DFT results

formula; space group; case; method; remark; net magnetic moment μ [μB per atom]; experiment
Heusler TiCo2Sn; -; (110) in-plane biaxial strain of -1.5%; LDA; -; 0.34; unstrained TiCo2Sn (Fm-3m): saturation moment per atom 0.48 μB
Rb2CuTlF6; Fm-3m; -; r²SCAN; -; 0.05; -
Sr2MnWO6; P21/c; -; PBEsol; not the ground state; 0.50; -
NiPtPdCu; F-43m; -; HSE06; -; 0.42; -
Mn2FePtPd2; P4mm; uniaxially strained by +3% along [110], zero transverse strain; r²SCAN; not the ground state; 2.14; -
V2Sn3Se10; P-3m1; at 4 GPa; r²SCAN; -; 0.15; -
Gd3Al5O12; Ia-3d; -; HSE06; -; 1.05; -
Mn4N; Pm-3m; (110) in-plane biaxial strain of -1.5%; r²SCAN; -; 2.77; unstrained Mn4N (Pm-3m): saturation moment per atom 0.24 μB (net moment per unit cell of Mn4N)